Formula, Space group, Case, Method, Volume [Å³ per atom], measured
Cu3In, #221, -, PBE, 14.4, -
spinel disodium molybdate, -, -, PET-OMAD-S (machine-learned potential), 13.5, "volume = 13.50 Å³/atom (298 K, diffraction)"
ScInCS, #156, -, PBE+D3(BJ), 20.5, -
Hf2ZrGeS8, Pmm2, at 4.5 GPa, PET-OMAD-S (machine-learned potential), 18.8, -
VAlO3, #148, -1.5% biaxial strain in the (0001) plane, MACE-MPA-0 (machine-learned potential), 9.5, -
ordered Mg0.5Zn0.5O, #160, +1% biaxial strain in the (10-10) plane, rigid-ion Morse (force field), 12.0, -
ordered Mg0.5Zn0.5Al2O4, #216, +1.5% biaxial strain in the (111) plane, PBEsol, 9.7, -
KLiTa2O6, R32, at 4.5 GPa, PBE, 11.8, -